Calculated properties

HfNbN2 (P-6m2), +2% uniaxial strain along [11-20] by r2SCAN meta-GGA (remark: without LO-TO splitting) => highest-frequency Γ mode without LO–TO splitting 636 cm⁻¹
Ge2BiSbTe5 (R3m), at 3 GPa by HSE06 hybrid DFT (remark: doubtful: the gap is so narrow that the bands may be crossed or inverted) => calculated energy band gap 0.1 eV
orthorhombic CdZn5O6 (Amm2) by PBE+D3(BJ) => calculated energy band gap 0.0 eV
monoclinic MgCo2Sn2S2 (C2/m), biaxially strained by -1.5% in the (001) plane by DFT (PBE) => mean atomic volume 17 Å³/atom
trigonal Re3VS5Se3 (P3m1) by PBE+D3(BJ) => mass density 8.021 g/cm^3, average nearest-neighbour interatomic distance 2.408 angstrom, lattice constant a 3.167 angstrom, cell length c 23.99 angstrom, ⟨d_NN⟩ (Re site, 6-fold coordination) 2.444 angstrom
tetragonal Mn3Ga by DFT (PBEsol) => lattice constant a 3.728 angstrom, cell length c 6.948 angstrom, mass density 8.064 g/cm^3, average nearest-neighbour interatomic distance 2.548 angstrom; vs measured: a = 3.91, c = 7.113 Å (D0_22, polycrystal, annealed at 400 C, XRD Rietveld refinement), density 7184 kg/m³ (tetragonal, 300 K, from X-ray cell)
tetragonal CuSe (P4/nmm) by PET-MAD-S 1.6 (machine-learned potential) (remark: doubtful: it includes the strain energy of another functional's geometry) => relative energy vs. the P63/mmc polymorph 62.49 meV atom⁻¹
orthorhombic In3Sb2As (C2221) by r²SCAN+D4 (remark: doubtful: it includes the strain energy of another functional's geometry) => ΔE_f -0.3 eV per atom
trigonal Al3NP2 (P3m1), in the Ga3NP2 lattice by PET-MAD-S 1.6 (machine-learned potential) => second-order elastic constant C44 52.45 GPa, isotropic Poisson ratio (VRH) 0.262, aggregate compressional wave velocity V_P 8.027 km/s, v_t (polycrystal) 4.556 km/s, θ_D from the mean sound velocity 584.8 K
Ga4PbSi (R3m), +1% uniaxial strain along [0001] by DFT (PBEsol) => density of states N(E) averaged over approximately E_F ± 0.2 eV 0.427 states/eV per atom, ΔE vs. the undeformed cell 0.080 meV atom⁻¹, axial stress under uniaxial loading (tensile positive) 0.312 GPa
tetragonal Mg2YCSb (P4/mmm) by PET-OMAD-S (machine-learned potential) (remark: without LO-TO splitting) => highest-frequency Γ mode without LO–TO splitting 519 cm⁻¹
Ba3SiO (Pm-3m) by DFT (PBE) => mean atomic volume 32 Å³/atom
Hg (P6/mmm), +1.6% uniaxial strain along [0001] by r2SCAN meta-GGA (remark: doubtful) => density of states N(E) averaged over approximately E_F ± 0.2 eV 0.155 states/eV per atom
monoclinic Ag3CuNi2Sn2 (Pm), biaxially strained by -1% in the (001) plane by DFT (PBEsol) => density of states N(E) averaged over approximately E_F ± 0.4 eV 0.408 states/eV per atom, ΔE vs. the undeformed cell 1.434 meV atom⁻¹, average in-plane stress (σ_xx + σ_yy)/2 (tensile > 0) -1.558 GPa
orthorhombic SnTi2O6 (C222), in the GeTi2O6 lattice by DFT (PBE) => wavenumber of the lowest-lying optical phonon at the Brillouin zone centre (negative if imaginary) -130.1 cm⁻¹, direction-averaged optical dielectric constant 3.250
monoclinic GeSi2O6 (C2), +1% uniaxial deformation along [001] by DFT (PBEsol) => lattice constant a 8.633 angstrom, lattice parameter b 4.918 angstrom, cell length c 5.560 angstrom, mass density 3.163 g/cm^3, average nearest-neighbour interatomic distance 1.639 angstrom, shortest Ge–neighbor distance in the first coordination shell 1.742 angstrom
hexagonal ordered In0.5Ga0.5S0.5Se0.5 (P-6m2) by PBE+D3(BJ) => second-order elastic constant C13 12.06 GPa, second-order elastic constant C33 39.07 GPa, second-order elastic constant C44 9.01 GPa, isotropic Poisson ratio (VRH) 0.267
Zn2SSe (P3m1), -3.6% biaxial strain in the (0001) plane by r2SCAN meta-GGA => m_h* (harmonic average over directions) 0.370 m₀, ΔE vs. the undeformed cell 27.30 meV atom⁻¹, average in-plane stress (σ_xx + σ_yy)/2 (tensile > 0) -5.925 GPa
ZrTi2NbN4 (Cmmm) by PET-MAD-S 1.6 (machine-learned potential) => mean atomic volume 11 Å³/atom
ScGa3C3 (P63/mmc) by PET-OMat-S (machine-learned potential) => Voigt–Reuss–Hill shear modulus 111.4 GPa, E_Hill 265.4 GPa, second-order elastic constant C11 347.8 GPa, second-order elastic constant C12 92.53 GPa, second-order elastic constant C13 55.13 GPa, second-order elastic constant C33 227.0 GPa
cubic CsSnI3 by vdW-DF => mean atomic volume 52 Å³/atom; vs measured: CsSnI3 (Pnma): volume 43.59 Å³/atom (300 K, diffraction)
tetragonal Y2ZnO4 (I4/mmm), under 4 GPa pressure by MACE-MPA-0 (machine-learned potential) => mean atomic volume 13 Å³/atom
cubic As2Pb2O7 (Fd-3m) by r2SCAN meta-GGA (remark: doubtful) => density of states N(E) averaged over approximately E_F ± 0.4 eV 0.302 states/eV per atom
zinc-blende CdTe (F-43m), biaxially strained by +0.75% in the (001) plane by PBEsol+D3 => wavenumber of the lowest-lying optical phonon at the Brillouin zone centre (negative if imaginary) 147.3 cm⁻¹